Experiment gives unstrained SrZrO3 (Pnma) a volume of 13.79 Å³/atom (diffraction).
Task: estimate the rigid-ion Morse (force field) result for tetragonal perovskite SrZrO3 ([110] axis strained uniaxially by -3%).
Answer: volume 14 Å³ per atom

Q: What does r²SCAN+rVV10 give for monoclinic Ta2PtNiSi2 (space group P21/m) (remark: doubtful: it includes the strain energy of another functional's geometry)?
A: The energy of formation is -0.7 eV per atom.

Task: estimate the r2SCAN result for tetragonal SiGe (space group I-4m2).
Answer: lattice constant a 3.927 Å, lattice constant c 16.62 Å, density 3.913 g/cm³ and mean distance to the nearest neighbour 2.393 Å

Task: estimate the PBEsol result for cubic CdAl2Se4 (space group Fd-3m).
Answer: mean electron mass 0.09 electron masses

Q: What does MACE-MPA-0 (machine-learned potential) give for monoclinic In6PAs2Sb3 (space group Cm) (remark: without LO-TO splitting)?
A: The top optical phonon is 249 cm⁻¹.

Q: What does LDA give for HfWCN (space group Pmn21) (on the lattice of NbWCN)?
A: The mean distance to the nearest neighbour is 2.144 Å and the mean distance from the Hf site to its 6 nearest neighbours is 2.209 Å.

Q: What does RPBE give for monoclinic Ba2LaRuO6 (space group C2/m) (at 5 GPa)?
A: The net moment is 0.3 μB per atom.

Task: estimate the PET-OMat-S+D3(BJ) (machine-learned potential) result for trigonal Ga2SeS (space group P3m1) ([11-20] axis strained uniaxially by -1%).
Answer: energy relative to the unstrained cell 0.725 meV/atom and uniaxial stress, positive in tension -1.034 GPa

Q: What does vdW-DF-C09 give for rhombohedral InSb3S6 (space group R3m)?
A: The theoretical smallest direct gap is 0.423 eV.

In experiments on BaTiO3 (tetragonal, P4mm), the smallest direct gap is 3.13 eV (single crystal, 298 K, from k^2 extrapolation, optical absorption edge).
Task: estimate the GW (G0W0@PBE) result for rhombohedral BaTiO3.
Answer: theoretical smallest direct gap 4.265 eV

Q: What does PBEsol give for tetragonal TaVSe5 (space group I4mm)?
A: The density of states within about 0.2 eV of the Fermi level is 0.663 states/eV per atom and the spin polarisation near the Fermi level is 3.34 %.

Task: estimate the LDA result for tetragonal MgHgS2 (space group P-4m2).
Answer: volume 23 Å³ per atom

Task: estimate the PBE result for monoclinic Tl3AsSe2S (space group Cm) (uniaxial ε_[001] = +1.6%, ε_⊥ = 0).
Answer: lowest optical phonon at the zone centre (negative if imaginary) 23.54 cm⁻¹

Q: What does PET-OMAD-S+D3(BJ) (machine-learned potential) give for hexagonal Cs2Zn3N2Se (space group P6/mmm) (at 4.5 GPa)?
A: The volume is 24 Å³ per atom.

Q: What does PBEsol give for monoclinic Sr3Nb2S7 (space group C2/m)?
A: The mean distance from the Nb site to its 5 nearest neighbours is 2.384 Å.

Task: estimate the PET-MAD-S 1.6 (machine-learned potential) result for monoclinic Ge3Si3N8 (space group Pm) (uniaxial ε_[010] = -2.25%, ε_⊥ = 0).
Answer: energy relative to the unstrained cell 9.032 meV/atom and uniaxial stress, positive in tension -11.63 GPa

Task: estimate the PBEsol result for Au5Ag (space group P2/m).
Answer: volume 17 Å³ per atom

Task: estimate the r²SCAN+D3(BJ) result for BiSb3S6 (space group R3m).
Answer: mean electron mass 0.22 electron masses

As measured, WSe2 (P63/mmc) has a static permittivity of 9 (along c).
Task: estimate the PBE+D3(BJ) result for 2H-WSe2.
Answer: static permittivity 13

Task: estimate the PBEsol result for rhodochrosite (MnCO3) ([11-20] axis strained uniaxially by -1%).
Answer: net moment 0.0 μB per atom

Task: estimate the optB88-vdW result for Hf2SeTe3 (space group P3m1).
Answer: energy of formation -0.8 eV per atom

Q: What does PBE+D3 give for In2Ga2AlN5 (space group C2221) (remark: doubtful: it includes the strain energy of another functional's geometry)?
A: The energy of formation is -0.6 eV per atom.

Task: estimate the LDA result for orthorhombic KYSn2O6 (space group Amm2) (at 2.5 GPa).
Answer: hole mass (harmonic mean over directions) 1.573 m_e

Q: What does r2SCAN give for trigonal Al2ScN3 (space group P3m1)?
A: The lowest optical phonon at the zone centre (negative if imaginary) is 78.11 cm⁻¹, the mean electronic relative permittivity is 5.047, the long-wavelength refractive index (mean over directions) is 2.247 and the birefringence (extraordinary less ordinary index) is -0.020.

Measurements on ZnWO4 (P2/c) find a formation enthalpy of -1231 kJ/mol (298 K, Kubaschewski's thermochemical tables).
Task: estimate the rVV10 result for ZnWO4 (space group P2/c).
Answer: energy of formation -2.1 eV per atom

Task: estimate the rigid-ion Morse (force field) result for t-ZrO2 ([110] axis strained uniaxially by -0.5%) (remark: doubtful).
Answer: energy relative to the unstrained cell 0.551 meV/atom and uniaxial stress, positive in tension -3.233 GPa

Task: estimate the PBE result for rhombohedral Pd4Ga3Si (space group R3).
Answer: energy of formation -0.6 eV per atom

Q: What does PBEsol give for NbSiO4 (space group Cmmm) (at 3 GPa)?
A: The density of states within about 0.2 eV of the Fermi level is 0.206 states/eV per atom.

Task: estimate the PET-OMat-S (machine-learned potential) result for trigonal Fe2Ni (space group P-3m1) ((10-10) biaxial strain, ε = +0.75%).
Answer: energy relative to the unstrained cell 1.062 meV/atom and mean in-plane stress, positive in tension 1.947 GPa

Task: estimate the LDA result for trigonal BiTe (space group P-3m1) (remark: doubtful: the gap is so narrow that the bands may be crossed or inverted).
Answer: theoretical band gap 0.1 eV

Task: estimate the PET-OMat-S (machine-learned potential) result for Ga4Al2P3As3 (space group Cm) (+1% uniaxial strain along [010]).
Answer: energy relative to the unstrained cell 0.734 meV/atom and uniaxial stress, positive in tension 1.072 GPa

Task: estimate the vdW-DF result for cubic MgAg2 (space group Fd-3m) (remark: without LO-TO splitting).
Answer: top optical phonon 246 cm⁻¹